## Ba2TiSnO6 [P4mm], (001) biaxial strain, ε = +2%
PBE results
volume: 14 A^3/atom

## wurtzite indium antimonide [P63mc]
LDA results
volume: 34 A^3/atom
expt.: InSb (F-43m): volume 33.85 Å³/atom (diffraction)